Computed values

ordered SrHf$_{0.5}$Zr$_{0.5}$O$_{3}$ (Pmna) | vdW-DF2 | computed VBM–CBM gap: 3.51 eV
ordered Mg$_{0.5}$Zn$_{0.5}$O (R3m), +1.2% [11$\bar{2}$0] uniaxial strain | HSE06@PBE | computed VBM–CBM gap: 3.31 eV [experiment: Mg0.5Zn0.5O (alloy, P63mc): band gap 4.5 eV (film)]
TaAl$_{5}$ (R$\bar{3}$c), uniaxially strained by +2.25% along [0001], zero transverse strain | DFT-r2SCAN | computed VBM–CBM gap: 0.00 eV
LiAgCl$_{2}$ (P4/mmm) | DFT-PBEsol | computed VBM–CBM gap: 1.15 eV